Calculated properties

compound  symmetry  case  measured  method  remark  calculated minimum vertical band gap [eV]
TeO2  C2  -  TeO2 (alpha-TeO2 (paratellurite), P41212): smallest direct gap = 3.79 eV (powder, diffuse reflectance spectroscopy)  DFT-HSE06  -  4.346
In2SnI4  C2/m  at a pressure of 0.5 GPa  -  DFT (LDA)  -  0.611
SnPbCl2I2  P-1  -  -  DFT-HSE06  -  3.043
Cd2STe  Pmn21  at a pressure of 1.5 GPa  -  DFT-r2SCAN  -  0.901
ZrNiGe half-Heusler  -  (001) biaxial strain, ε_∥ = +3%, ε_⊥ = 0  -  evGW0@r2SCAN  -  1.831
tetragonal SiS2  I-42d  -1.6% biaxial strain in the (110) plane  -  M06  -  5.048
ScPO4  Cmmm  -  -  vdW-DF3-opt2  -  1.254
LiYPdPb  F-43m  -  -  BEEF-vdW  doubtful: the gap is so narrow that the bands may be crossed or inverted  0.638